DFT-LDA gives ZnAu3 [Pm-3m] a heat of formation of -0.13 eV atom⁻¹.

HSE gives Nb [Fddd] (+1.5% biaxial strain in the (010) plane) a calculated band gap of 0.00 eV. Measurements on unstrained Nb (Im-3m) find a band gap of 0 eV (a metal, no gap).

GGA-PBEsol predicts that Sc3FeO [Pm-3m] (-1.5% biaxial strain in (111), no Poisson relaxation) (remark: without LO-TO splitting) has a highest optical phonon frequency at Γ of 531 1/cm.

optB88-vdW predicts that PdAg5 [P2/m] has a calculated band gap of 0.00 eV.

GGA-PBEsol gives TaVIr2O8 [Immm] (+1% biaxial strain in (001), no Poisson relaxation) a magnetic moment per atom of 0.08 Bohr magnetons per atom.

HISS predicts that InGaSSe2 [Cc] (-1.5% biaxial strain in (010), no Poisson relaxation) has a calculated band gap of 2.55 eV.

DFT-LDA predicts that VIrSi [F-43m] has a heat of formation of -0.61 eV atom⁻¹.

r²SCAN predicts that In3Al2AsSb4 [R3m] (at p = 3 GPa) has a softest optical mode frequency at q = 0 (negative if unstable) of 25.57 1/cm.

GGA-PBEsol predicts that Sr2RuZnO6 [I4/m] has an atomic volume of 12.0 Å^3/atom.

GGA-PBEsol predicts that RuRh5 [Cmmm] has an electronic DOS in a window of about ±0.2 eV centered on the Fermi energy of 1.106 states/eV per atom, an isotropic shear modulus μ (Hill approximation) of 185.6 GPa, an aggregate Young's modulus Y (VRH) of 462.6 GPa, a Poisson's ratio (Hill) of 0.246, a speed of sound (longitudinal, polycrystalline) of 6.601 km/s and a shear sound speed (polycrystalline) of 3.831 km/s.

BEEF-vdW gives NaSr2InI2Br4 [P1] (at p = 1 GPa) an atomic volume of 39.3 Å^3/atom.

r²SCAN gives CaSnSi2O7 [C2] an average distance from the Sn site to its 6 nearest neighbors of 2.063 angstrom.

GGA-PBEsol predicts that Zn2SiGePAs3 [P1] has a softest optical mode frequency at q = 0 (negative if unstable) of 74.14 1/cm.

HSE gives Hf4InGaN2 [P-6m2] an atomic volume of 16.1 Å^3/atom.

r²SCAN predicts that AuMnS2 [R-3m] (remark: doubtful: it relaxed to a cell whose proportions differ from the given one's by over 8%) has a heat of formation of -0.64 eV atom⁻¹.

GW (G0W0 from HSE06) predicts that TiV2MoO6 [R3] (remark: doubtful) has a calculated band gap of 1.04 eV.

GFN1-xTB (tight binding) predicts that Al4P3As [I-42m] has a B0 of 69 GPa.

PBEsol+SOC predicts that Sm2SbO2 [I4/mmm] has a magnetic moment per atom of 2.03 Bohr magnetons per atom.

PET-OMAD-S (machine-learned potential) gives MgZnRh2N2 [P4/mmm] an isotropic shear modulus μ (Hill approximation) of 81.62 GPa, an aggregate Young's modulus Y (VRH) of 212.4 GPa, a single-crystal elastic constant C11 of 238.2 GPa, a single-crystal elastic constant C12 of 99.12 GPa, a single-crystal elastic constant C13 of 97.20 GPa and a single-crystal elastic constant C33 of 691.2 GPa.

GGA-PBEsol predicts that SrO2 [Immm] (remark: without LO-TO splitting) has a highest optical phonon frequency at Γ of 893 1/cm. Measurements on SrO2 (I4/mmm) find a highest zone-centre phonon of 865 cm⁻¹ (powder, Raman).

HSE gives Zr8AlGa [P4/m] a calculated band gap of 0.00 eV.

r²SCAN predicts that Ba2Sb2O5 [P2_1/c] has an atomic volume of 18.0 Å^3/atom.

HSE predicts that BaCa2P2 [P-3m1] (uniaxial strain ε = +1.5% along [11-20]) has a calculated band gap of 2.15 eV.

PET-OMat-S (machine-learned potential) predicts that Ti6N [P-31m] (biaxially strained by +0.5% in the (0001) plane) (remark: without LO-TO splitting) has a highest optical phonon frequency at Γ of 539 1/cm.